{"compound": "Ti₅Fe", "space_group": "P4/mmm, No. 123", "method": "PET-OMat-S (machine-learned potential)", "bulk modulus [GPa]": 118}
{"compound": "Hf₂Ta₃Pt", "space_group": "R3̄m, No. 166", "method": "GGA-PBEsol", "bulk modulus [GPa]": 190}
{"compound": "GaAl₃PN₃", "space_group": "Pm, No. 6", "method": "GGA-PBEsol", "bulk modulus [GPa]": 153}
{"compound": "MgCu4Tl", "space_group": "F-43m", "method": "PET-OMat-S (machine-learned potential)", "bulk modulus [GPa]": 83}
{"compound": "MgVGe", "space_group": "P4/nmm", "method": "GGA-PBEsol", "bulk modulus [GPa]": 97}
{"compound": "K₂CsI₂Br", "space_group": "Immm, No. 71", "method": "GGA-PBEsol", "bulk modulus [GPa]": 12}
{"compound": "SrAu₂Al₃", "space_group": "P6/mmm, No. 191", "method": "GGA-PBEsol", "bulk modulus [GPa]": 89}
{"compound": "TaZr₃Mo₃Al", "space_group": "R3, No. 146", "method": "GGA-PBEsol", "bulk modulus [GPa]": 161}
{"compound": "TiSe₂Br₂", "space_group": "C2/m, No. 12", "method": "PET-OMAD-S+D3(BJ) (machine-learned potential)", "bulk modulus [GPa]": 33}
{"compound": "BaZnS2O8", "space_group": "R-3", "method": "MACE-MPA-0 (machine-learned potential)", "bulk modulus [GPa]": 53}
{"compound": "Sc4AsS4", "space_group": "I4/m", "method": "SevenNet-0 (machine-learned potential)", "bulk modulus [GPa]": 74}
{"compound": "RaNaSF", "space_group": "P4/nmm, No. 129", "method": "HISS", "bulk modulus [GPa]": 42}
{"compound": "ZrGeO₄", "space_group": "I4₁/a, No. 88", "system": "at 10 GPa", "method": "PET-OMAD-S (machine-learned potential)", "bulk modulus [GPa]": 262, "experiment": "ZrGeO4 (I41/a): bulk modulus = 238 GPa (high-pressure angle-dispersive powder X-ray diffraction)"}
{"compound": "Y₄GaN₅", "space_group": "C2/m, No. 12", "method": "PET-OMat-S (machine-learned potential)", "bulk modulus [GPa]": 153}
{"compound": "TaMnCoAl", "space_group": "F4̄3m, No. 216", "method": "PET-OMat-S+D3(BJ) (machine-learned potential)", "bulk modulus [GPa]": 222}
{"compound": "CuAgV₂O₆", "space_group": "R3, No. 146", "method": "GGA-PBEsol", "bulk modulus [GPa]": 134}
{"compound": "HfGaAl", "space_group": "Imma, No. 74", "method": "GGA-PBEsol", "bulk modulus [GPa]": 126}
{"compound": "VFe2Rh", "space_group": "I4/mmm", "method": "GGA-PBEsol", "remark": "doubtful", "bulk modulus [GPa]": 193}
{"compound": "K₆S₂Se", "space_group": "I4/mmm, No. 139", "method": "GGA-PBEsol", "bulk modulus [GPa]": 19}
{"compound": "TaNi₂Cu", "space_group": "I4/mmm, No. 139", "method": "GGA-PBEsol", "bulk modulus [GPa]": 228}
{"compound": "Ru₄As₆BiP", "space_group": "Cm, No. 8", "method": "GGA-PBEsol", "bulk modulus [GPa]": 160}
{"compound": "Ta₂W", "space_group": "I4/mmm, No. 139", "method": "PET-OMAD-S (machine-learned potential)", "bulk modulus [GPa]": 203}
{"compound": "Ba2SnPbO6", "space_group": "C2/m", "method": "MACE-MPA-0 (machine-learned potential)", "bulk modulus [GPa]": 118}
{"compound": "AgInSe₂O₈", "space_group": "C2/m, No. 12", "method": "GGA-PBEsol", "bulk modulus [GPa]": 39}
{"compound": "Ba2NiCd", "space_group": "R3m", "method": "GGA-PBEsol", "bulk modulus [GPa]": 17}
{"compound": "LaHfRh₂", "space_group": "P4/mmm, No. 123", "method": "HSE", "bulk modulus [GPa]": 129}
{"compound": "HfNbSiN", "space_group": "R3m, No. 160", "method": "MACE-MPA-0 (machine-learned potential)", "bulk modulus [GPa]": 157}
{"compound": "BaPdBiO6", "space_group": "P312", "method": "GGA-PBEsol", "bulk modulus [GPa]": 84}
{"compound": "HfNbRuZn", "space_group": "I4/mmm, No. 139", "method": "PET-OMAD-S (machine-learned potential)", "bulk modulus [GPa]": 161}
{"compound": "Nb₃V₃C₂N₄", "space_group": "P3m1, No. 156", "method": "MACE-MPA-0 (machine-learned potential)", "bulk modulus [GPa]": 272}
{"compound": "Zr₂Cr₃Ir", "space_group": "R3̄m, No. 166", "method": "SevenNet-l3i5 (machine-learned potential)", "bulk modulus [GPa]": 183}
{"compound": "HfTiAl2", "space_group": "P4/mmm", "method": "HSE", "bulk modulus [GPa]": 116}